Formula & Space group & System & Theory & Remark & Result & expt. \\
\hline
rhombohedral Pt2Au3 & R-3m, rhombohedral & - & r2SCAN & - & volumetric mass density 19.68 g cm⁻³; energy above the lowest-energy combination of other phases 29 meV/atom; atomisation energy per atom 4.30 eV atom⁻¹; density of states at the Fermi energy 0.43 per eV per atom & - \\
cubic Ti9W9Re8Tc6 & Fm-3m, cubic & - & PBEsol & - & net magnetization 0.0 Bohr magnetons per atom & - \\
zinc blende Ge0.5Si0.5 & F-43m, cubic & - & evGW0 from r2SCAN & - & minimum direct band gap (evGW0) 2.68 eV & - \\
BaLu2Hf4S12 & P1 & no spin & r2SCAN+rVV10 & - & formation energy -2.0 eV atom⁻¹ & - \\
monoclinic Be3Ga4Si3B2N12 & Pc, monoclinic & - & HSE06 & - & formation energy -1.0 eV atom⁻¹ & - \\
Nb2S3 & P-31m & - & r2SCAN & - & net magnetization 0.0 Bohr magnetons per atom & - \\
TlCl3 & C2/m & - & r2SCAN+rVV10 & - & net magnetization 0.0 Bohr magnetons per atom & - \\
zinc blende CuBr & - & - & r2SCAN+rVV10 & - & B_0 54 GPa & bulk modulus 36.6 GPa (powder, high-pressure neutron diffraction) \\
InAl2P3 & Cc & - & HSE06 & - & calculated minimum direct band gap 2.50 eV; calculated band gap with SOC 2.29 eV & - \\
Ba4CaO4 & I4/m & - & r2SCAN & the magnetic order is undecided & maximum local magnetic moment 0.03 Bohr magnetons; μ_0M 0.05 T; magnitude of the spin polarisation of the Fermi-level density of states 31 % & - \\
Li5AlF8 & P4332 & - & HSE06 & - & calculated E_gap 10.2 eV & - \\
cubic Mn2Sc3AlO8 & P4_332, cubic & - & r2SCANh & - & formation energy -3.2 eV atom⁻¹ & - \\
BaMnO2 & P3121 & - & r2SCAN+U & - & B_0 74 GPa & - \\
rhombohedral Hf2TaV3O14 & R-3, rhombohedral & - & r2SCAN+U & - & volumetric mass density 4.26 g cm⁻³; energy above the lowest-energy combination of other phases 49 meV/atom & - \\
rhombohedral Na3LiNb4O12 & R-3, rhombohedral & element: Na & PBEsol & - & E_bind (least tightly bound Na atom) 4.83 eV; deintercalation potential of the least strongly bound Na atom 4.83 V; volume occupied by the most loosely bound sodium atom -14.1 Å3; net magnetic moment of the cell with one Na atom removed relative to the pristine cell 1 Bohr magnetons; potential at which sodium deinsertion begins 4.83 V & - \\
monoclinic Li4Ca3Ge2N6(20-1) surface & C2/m, monoclinic & - & r2SCAN+rVV10 & - & valence band maximum below the vacuum level 3.7 eV & - \\
cubic Ga4Al12As15Te(110) surface & I-43m, cubic & - & r2SCAN & on the GaAl3As4 side of (110), N next to Al, H to As & r2SCAN activation energy for dissociation of adsorbed NH3 1.32 eV; DFT-r2SCAN transition-state energy for bond cleavage in NH3 -0.29 eV; r²SCAN co-adsorption energy of adjacent NH3 fragments -0.45 eV & - \\
Y2MgSe4 spinel & - & - & HSE06 & - & calculated minimum direct band gap 2.18 eV; calculated band gap with SOC 2.04 eV & - \\
monoclinic NiTiF8 & C2/c, monoclinic & - & r2SCAN+rVV10 & - & net magnetization 0.0 Bohr magnetons per atom & - \\
monoclinic AlTaO4(001) surface & C2/m, monoclinic & - & r2SCAN & - & surface energy per unit area 0.9 J/m^2 & - \\
orthorhombic Cd8BeTe9 & C222, orthorhombic & - & a fit to the RPA's screening (on r2SCAN's bands) & - & range-separation parameter 1.18 Å⁻¹ & - \\
rhombohedral Tl2CaO2 & R-3m, rhombohedral & - & HSE06 & - & calculated E_gap 2.3 eV & - \\
HfZr2N2 & R-3m & - & r2SCAN & - & net magnetization 0.0 Bohr magnetons per atom & - \\
InAlF4 & Cmcm & - & r2SCAN & - & volumetric mass density 4.02 g cm⁻³; atomisation energy per atom 4.73 eV atom⁻¹ & - \\
tetragonal AuIn3P2Te2 & P-4m2, tetragonal & - & r2SCAN+rVV10 & - & B_0 57 GPa & - \\
Mo(100) surface & - & - & r2SCAN & - & surface energy per unit area 3.4 J/m^2 & Mo (bcc, Im-3m): mean surface energy 2.2 J/m² \\
monoclinic Li17Zr9N17 & Cm, monoclinic & neutral N vacancy (VN), N-rich & r2SCAN & - & formation enthalpy 4.2 eV & - \\
monoclinic Li2Ba4(O2)5 & P2_1/c, monoclinic & - & r2SCAN & - & formation energy -1.9 eV atom⁻¹ & - \\
HgZn4BeTe6 & P-421m & - & r2SCAN+rVV10 & - & net magnetization 0.0 Bohr magnetons per atom & - \\
tetragonal ScTa4Ge3(110) surface & I4/mcm, tetragonal & - & r2SCAN & - & surface energy per unit area 1.9 J/m^2 & - \\
triclinic CuWO4 & P-1 & - & r2SCAN+U+rVV10 & - & shear modulus μ 62 GPa; Young's modulus of elasticity 160 GPa & - \\
orthorhombic Cs2Ir2PtGe3 & Cmcm, orthorhombic & - & r2SCAN & - & calculated E_gap 0.0 eV & - \\